tetragonal Al2PAs [P-4m2, no. 115], at 2 GPa
functional: PBE0-1/3
calculated direct gap Eg,dir: 3.279 eV

C2H3AgClN [P21/m], at 1.5 GPa
functional: HSE06+D3(BJ)
calculated direct gap Eg,dir: 4.399 eV

wurtzite BeO, sheared by +1.8% between the [0001] and [1-100] axes
functional: r²SCAN-L
calculated direct gap Eg,dir: 8.039 eV
expt.: unstrained BeO (wurtzite, P63mc): band gap = 10.6 eV

monoclinic Ge3Si6C [Cm, no. 8]
functional: HISS
calculated direct gap Eg,dir: 1.251 eV
hole eff. mass (directional harmonic avg.): 0.217 m_e

orthorhombic CaMgGe [Pnma, no. 62], keeping the CaMgSi lattice
functional: hybrid DFT (HSE06)
calculated direct gap Eg,dir: 0.376 eV

trigonal AgAlS2 [P3m1, no. 156], +1% (10-10) biaxial strain, out-of-plane dimension fixed
functional: B1WC
calculated direct gap Eg,dir: 2.749 eV
expt.: unstrained AgAlS2 (chalcopyrite, I-42d): band gap = 3.13 eV

Ag2HgGeS3Te [Cm], -1.5% biaxial strain in the (001) plane
functional: GW (G₀W₀@r²SCAN)
calculated direct gap Eg,dir: 0.867 eV

tetragonal Rb2GeF2Cl4 [I4/mmm, no. 139], keeping the Cs2GeF2Cl4 lattice
functional: hybrid DFT (HSE06)
calculated direct gap Eg,dir: 4.534 eV

orthorhombic LiInSSe [I212121, no. 24], +3% [100] uniaxial strain
functional: optB86b-vdW
calculated direct gap Eg,dir: 1.854 eV

beta-cristobalite AlPO4 [F-43m]
functional: DFT (r2SCAN)
calculated direct gap Eg,dir: 6.045 eV

AlBP2 [P-4m2], +1% biaxial strain in the (001) plane, other dimensions held
functional: hybrid DFT (HSE06)
calculated direct gap Eg,dir: 1.598 eV

monoclinic Ge5Si3 [Cm, no. 8], -1% equibiaxial strain in (010)
functional: DFT (PBEsol)
calculated direct gap Eg,dir: 0.524 eV

tetragonal Li2MgCdAs2 [P-4m2, no. 115], keeping the Li2MgCdP2 lattice
functional: BLYP
calculated direct gap Eg,dir: 1.330 eV

rutile SnO2, +1.5% (100) biaxial strain, out-of-plane dimension fixed
functional: GW (G₀W₀@PBEsol)
calculated direct gap Eg,dir: 2.057 eV
expt.: unstrained SnO2 (P42/mnm): optical gap = 3.63 eV (powder, diffuse reflectance)

K2NiF4-type Ca2SiO4 [I4/mmm, no. 139], +1% equibiaxial strain in (100)
functional: ωB97X
calculated direct gap Eg,dir: 12.19 eV

Li4HF3 [Pm-3m], +2.25% shear strain between [110] and [001]
functional: DD-r²SCANH
calculated direct gap Eg,dir: 11.49 eV